Computed values

According to GFN1-xTB (tight binding), In2AlGaN4 (P3m1, No. 156) (+1.6% axial strain in the [11-20] direction) has a mean atomic volume of 15.0 Å³ per atom. As measured, unstrained Mn3NiN (Pm-3m) has a volume of 11.74 Å³/atom (diffraction). At the PBEsol level, manganese nickel nitride (P-4m2, No. 115) (+1.2% isotropic strain within the (001) plane) shows a mean atomic volume of 10.7 Å³ per atom. According to PET-OMat-S (machine-learned potential), LuSmTe2 (R-3m, No. 166) has a mean atomic volume of 29.2 Å³ per atom. At the PBEsol level, GaVS4 (Cmmm, No. 65) (external pressure of 10 GPa) shows a mean atomic volume of 16.9 Å³ per atom.